Computed values

| formula | space group | system | theory | atomic volume [Å³/atom] | expt. |
|---|---|---|---|---|---|
| cubic Nb-Co compound NbCo | #221 | +1% strain applied along the [111] axis | DFT-LDA | 13.5 | - |
| tetragonal GeSc<sub>2</sub>Se<sub>2</sub>Te<sub>2</sub> | #119 | -1.2% biaxial strain parallel to (001) | WC | 24.6 | - |
| RbBe2BO3F2 | R32 | - | SevenNet-l3i5 (machine-learned potential) | 13.2 | volume = 12.53 Å³/atom (293 K, diffraction) |
| cubic hafnium oxide | - | - | GGA-PBEsol | 10.5 | volume = 11.15 Å³/atom (diffraction) |
| orthorhombic SiSn | #51 | -1.2% biaxial strain parallel to (100) | vdW-DF-C09 | 26.9 | - |
| monoclinic Cs<sub>2</sub>LaTe<sub>6</sub>YZn<sub>2</sub> | #12 | - | GGA-PBE | 39.0 | - |
| rhombohedral ruthenium cobalt nickel silicide Ru<sub>2</sub>CoNiSi<sub>8</sub> | #160 | - | SevenNet-l3i5 (machine-learned potential) | 13.9 | - |
| tetragonal tin silicide SnSi<sub>3</sub> | #115 | - | PET-OMat-S (machine-learned potential) | 23.8 | - |
| cubic hafnium titanium oxide Hf<sub>3</sub>TiO<sub>8</sub> | #215 | - | DFT-LDA | 10.3 | - |
| monoclinic GeN<sub>4</sub>Si<sub>2</sub> | #6 | -2.25% biaxial strain parallel to (010) | GGA-PBE | 10.9 | - |
| monoclinic indium gallium aluminum phosphide InGa<sub>2</sub>Al<sub>3</sub>P<sub>6</sub> | #6 | - | GFN1-xTB (tight binding) | 22.4 | - |
| PbBr2 | R-3m | - | r2SCAN+rVV10 | 35.2 | PbBr2 (Pnma): volume = 30.34 Å³/atom (diffraction) |
| tetragonal potassium lanthanum cadmium oxide KLaCd<sub>2</sub>O<sub>4</sub> | #123 | +1% strain applied along the [100] axis | GGA-PBEsol | 16.1 | - |
| hexagonal iridium arsenide IrAs | #194 | - | DFT-LDA | 16.2 | - |
| orthorhombic boron nitride | #42 | +2.4% biaxial strain parallel to (010) | GFN1-xTB (tight binding) | 9.7 | unstrained BN (F-43m): volume = 5.91 Å³/atom (diffraction) |
| orthorhombic Ti-Mo compound TiMo<sub>4</sub> | #69 | - | EAM (force field) | 16.0 | - |